| Crystal | Symmetry | Case | Theory | Remark | Result | experiment |
|---|---|---|---|---|---|---|
| tetragonal tungsten trioxide | P-42_1m | (001) biaxial strain, ε = +0.75% | B3LYP | without LO-TO splitting | ω_max(Γ) 1047 1/cm | - |
| cubic NaSrSb (sodium strontium antimonide) | F-43m | - | PET-MAD-S 1.6 (machine-learned potential) | - | mean atomic volume 36.8 Å^3/atom | - |
| Ti2Mo2Se5Te3 | P3m1 | - | revTPSS | doubtful: it includes the strain energy of another functional's geometry | enthalpy of formation -0.69 eV/atom | - |
| otavite (CdCO3) | R-3c | at 3 GPa | r²SCAN | - | bulk modulus B 121 GPa | CdCO3 (R-3c): bulk modulus 98 GPa (powder, 295 K, X-ray P-V data to 7.3 GPa) |
| hexagonal CaZnGe (calcium zinc germanide) | P6_3/mmc | fixed CaZnSi cell | optB88-vdW | - | DOS near E_F (about ±0.2 eV) 0.247 states/eV per atom | - |
| tetragonal Ag9Cu intermetallic | P4/mmm | - | r2SCAN+SOC | - | calculated band gap E_g 0.00 eV | - |
| orthorhombic Ga2AlSb3 (gallium aluminum antimonide) | C222_1 | - | r²SCAN | - | lowest Γ-point phonon frequency excluding acoustic modes (imaginary reported as negative) 57.69 1/cm; average κ_L at 300 K 37.74 W/mK; average lattice thermal conductivity of the isotopically pure crystal at 300 K 38.46 W/mK | - |
| monoclinic Ba1 N2 S2 Sr4 | C2/m | - | MS-B86bl | - | enthalpy of formation -1.12 eV/atom | - |
| rhombohedral MgBi2HfO6 (magnesium bismuth hafnium oxide) | R3 | - | GGA-PBEsol | - | enthalpy of formation -2.22 eV/atom | - |
| Ba2ZnF6 | P-3m1 | - | GGA-PBEsol | - | calculated smallest direct gap 5.837 eV | - |
| tetragonal As2 Si2 Ta1 Ti1 | P4mm | - | optB88-vdW | - | enthalpy of formation -0.51 eV/atom | - |
| tetragonal Br5 Cl1 Pt1 Tl2 | I4mm | - | SevenNet-0 (machine-learned potential) | - | mean atomic volume 31.4 Å^3/atom | - |